FeSb2O(CO2)F11 (P1), element: O by HSE06, with a core hole and no reference => mean O 1s binding energy with a core hole in HSE06 528.50 eV
CuAu-ordered CuInSe2 by r2SCAN => shear modulus 23 GPa, Young's modulus 62 GPa [experiment: CuInSe2 (I-42d): shear modulus 21.81 GPa (polycrystal, 295 K, from pulse-echo speeds of sound); CuInSe2 (chalcopyrite, I-42d): Young's modulus 68.8 GPa (ultrasound)]
Tl2CuCdScTe4 (Cm) by AMSET without the carriers' screening of phonons (r2SCAN's bands fitted to HSE06's, with spin-orbit coupling) => share of polar phonons in the pure crystal's scattering of holes at 600 K 97 %, ratio of the best axis's peak power factor with holes at 600 K by AMSET to the worst axis's at that doping 11.4, peak power factor with holes at 600 K by AMSET along the best axis 13.7 μW/(cm K²), conductivity with 10¹⁹ holes per cm³ at 600 K by AMSET 21 S/cm, mobility with 10¹⁹ holes per cm³ at 600 K by AMSET 13 cm²/(V s)
CsNiCuP2 (P4/nmm) by r2SCAN => density 4.88 g/cm³, energy above competing phases 85 meV/atom, cohesive energy 3.60 eV/atom, states at Fermi level 0.56 per eV per atom